* MnZnS2 (Cm, no. 8), Mg_Zn center, 1/8 substitution: PBE net magnetic moment of the simulation cell (spin only) 0.000 Bohr magnetons, largest local magnetic moment (spin contribution) 3.907 Bohr magnetons
* CdSbSe3, neutral Sb vacancy in a sheet, 30-atom cell: LDA vacuum work function 5.8 eV
* Ti3CN2(001) (Immm, no. 71), t_film = 4.5 Å: WC density of states within about 0.2 eV of the Fermi energy 0.321 states/eV per atom
* Co2NiSi6 (P-3m1), Sb substituting for Si (next to 1 Co and 3 Ni), 1 in 24: PBE (remark: doubtful: it includes the strain energy of another functional's geometry) energy of substitution 1.8 eV
* rock salt TiC(110) (Fm-3m, no. 225), t_film = 4.6 Å: MACE-MPA-0 (machine-learned potential) surface energy σ 3.6 J/m2; vs experimental value: TiC (Fm-3m): mean surface energy 1.19 J/m² (face)
* dolomite-type BaB2TiO6, Zr_Ti center, 1/4 substitution: SevenNet-l3i5 (machine-learned potential) energy of substitution -0.9 eV
* MgHgSe2 (P-4m2, no. 115), Sb_Se center, 1/16 substitution: PBE+D3(BJ) energy of substitution 2.3 eV
* GaAlNP(11-20) (R3m, no. 160), t_film = 7.0 Å: PBE+D4 E_vac − E_CBM 4.1 eV
* SnGe (C2/m, no. 12): PBEsol density of states within about 0.2 eV of the Fermi energy 0.461 states/eV per atom
* HfSiO4 (Cmmm): SevenNet-0 (machine-learned potential) volume per atom 10 Å³/atom; vs experimental value: HfSiO4 (I41/amd): volume 10.73 Å³/atom (diffraction)
* ZrTiInN (P-6m2), (11-20) surface, 6.4 Å film: PBE vacuum work function 3.3 eV
* Mo3Re (P4/mmm), neutral Mo vacancy (next to 4 Mo and 4 Re), 32-atom cell, Re-rich: PET-OMAD-S (machine-learned potential) ΔE_f 2.5 eV
* MnP-type PdSi(001) (Pnma, no. 62), t_film = 9.1 Å: LDA surface energy σ 1.9 J/m2
* Hf4S3TeSe4, sheet: HSE06 theoretical band gap E_g 0.7 eV
* M'-YTaO4, V_Ta^{0} center, relative to the pure elements, supercell of 24 atoms: PBE ΔE_f 17.0 eV
* Pb3MgNb2O9 (P-3m1): HSEsol (remark: doubtful: the step to a band edge, which was taken from another method's bands, may not hold here) theoretical band gap E_g 3.8 eV; vs experimental value: Pb3MgNb2O9 (alloy, Pm-3m): band gap 3.41 eV (spectroscopic ellipsometry)
* Sc3In3GaN7 (Cm): HSE06 theoretical largest eigenvalue gap in the neighborhood of the Fermi level 1.693 eV, theoretical gap between the highest occupied and lowest unoccupied levels 1.693 eV
* NbWSe4 (Cm, no. 8), sheet, 3-layer: rev-vdW-DF2 theoretical band gap E_g 0.0 eV
* Cd2SeTe (P3m1), Sb substituting for Te, 1 in 9: MACE-MPA-0 (machine-learned potential) energy of substitution 1.2 eV
* 1T-NiTe2(11-20), t_film = 5.8 Å: PBE ⟨d_NN⟩ 2.507 Å, film thickness t from the outermost nuclear positions 3.965 Å, min. internuclear distance 2.504 Å
* Cu2Sb (P4/nmm), (100) surface, 6.1 Å film: revPBE (remark: doubtful: it includes the strain energy of another functional's geometry) surface energy σ 0.7 J/m2
* Ge13Si (R3m, no. 160): SevenNet-l3i5 (machine-learned potential) bulk modulus B 64 GPa
* HfZrNb2O8 (I-42m, no. 121): PBE (remark: doubtful: it includes the strain energy of another functional's geometry) excess enthalpy over a mechanical mixture of P-4m2 ZrNbO4 and P-4m2 HfNbO4 0.308 meV/atom
* PtS2 (P-3m1, no. 164), sheet, 2-layer: LDA theoretical band gap E_g 0.7 eV; vs experimental value: PtS2 (P-3m1): optical gap 1.6 eV (nanostructure, 1 layer)
* Si3CGe2 (Cm), neutral Ge-on-C antisite, 30-atom cell: PBE density of states within about 0.4 eV of the Fermi energy 0.075 states/eV per atom
* CdZnO2 (P3m1): PBEsol theoretical gap between the highest occupied and lowest unoccupied levels 0.000 eV
* Si3GeC2O4 (C2, no. 5), sheet, layer number N = 1: PBE+D3(BJ) (remark: doubtful) ionization potential (IP) 6.8 eV
* In2Al3As5(11-20) (R3m, no. 160), t_film = 4.1 Å: LDA E_vac − E_CBM 3.8 eV
* Ti2GeSi3 (C2, no. 5), Si_Ti^{0} center (next to 3 Ge and 7 Si), relative to the pure elements, supercell of 36 atoms: r²SCAN (remark: doubtful: it includes the strain energy of another functional's geometry) ΔE_f 4.7 eV
* Ag2CuSn(100) (Pmn2_1, no. 31), t_film = 4.6 Å: PBEsol ⟨d_NN⟩ 2.733 Å, film thickness t from the outermost nuclear positions 2.450 Å, min. internuclear distance 2.710 Å
* alpha-CsReO4 (I41/amd): HSE06@PBE theoretical lowest direct bandgap 5.944 eV
* InGa2Se3 (P3m1, no. 156), S_Se center (site 4 of 6), 1/18 substitution: PBE+D3(BJ) a-axis lattice constant 3.847 Å, lattice constant c 24.14 Å, ⟨d_NN⟩ (dopant site, 3-fold coordination) 2.389 Å, change in average atomic volume -0.655 %